Simulation summary

## Ca$_{8}$Co (#225)
r2SCAN results
volume per atom: 38.4 Å^3/atom

## RbLiTiF$_{6}$ (#149)
r2SCAN results
volume per atom: 15.8 Å^3/atom

## ordered InTe$_{0.5}$Se$_{0.5}$ (#156)
HSE06+D3 results
volume per atom: 33.3 Å^3/atom

## PbCdZn2Se4 (P3m1)
HSE06 results
volume per atom: 28.1 Å^3/atom

## ordered YHf$_{0.5}$Ti$_{0.5}$Zn$_{6}$ (#187)
PBEsol results
volume per atom: 16.2 Å^3/atom

## C$_{4}$Br$_{4}$S$_{3}$ (#2)
PET-MAD-S 1.6+D3(BJ) (machine-learned potential) results
volume per atom: 22.8 Å^3/atom

## SrPdSn$_{3}$ (#107)
HSE12 results
volume per atom: 26.1 Å^3/atom
lab value: volume 25.77 Å³/atom (diffraction)

## InGaAlTe3 (Cm), +2.4% biaxial strain in the (001) plane
HSE06+D3 results
volume per atom: 34.3 Å^3/atom

## HfNF (#166)
PBEsol results
volume per atom: 11.4 Å^3/atom

## Hf$_{2}$ZrNi$_{4}$Si$_{4}$ (#71), -1% strain applied along the [001] axis
MACE-MPA-0 (machine-learned potential) results
volume per atom: 14.1 Å^3/atom

## ordered Sn$_{2.5}$Si$_{0.5}$C$_{2}$ (#160)
rev-vdW-DF2 results
volume per atom: 17.3 Å^3/atom

## In$_{5}$Ga$_{2}$AsSb$_{6}$ (#160)
PBEsol results
volume per atom: 32.0 Å^3/atom